Calculated properties

Experimentally, Cu3N (cubic anti-ReO3, Pm-3m) has a highest zone-centre phonon of 629.1 cm⁻¹ (film, FTIR reflectivity and transmissivity).
Q: What does r2SCAN give for the copper nitride Cu3N (P6_322, no. 182) (remark: without LO-TO splitting)?
A: The highest zone-center phonon is 514 cm⁻¹.

Q: What does PET-MAD-S 1.6 (machine-learned potential) give for PbCdSSe (R3m, no. 160) (remark: without LO-TO splitting)?
A: The highest zone-center phonon is 207 cm⁻¹.

Task: estimate the MACE-MPA-0 (machine-learned potential) result for Ga5N2As3 (R3m) (at 9 GPa) (remark: without LO-TO splitting).
Answer: highest zone-center phonon 592 cm⁻¹

Q: What does PBEsol give for the zinc indium tin oxide ZnIn2SnO6 (R-3, no. 148) (remark: without LO-TO splitting)?
A: The highest zone-center phonon is 629 cm⁻¹.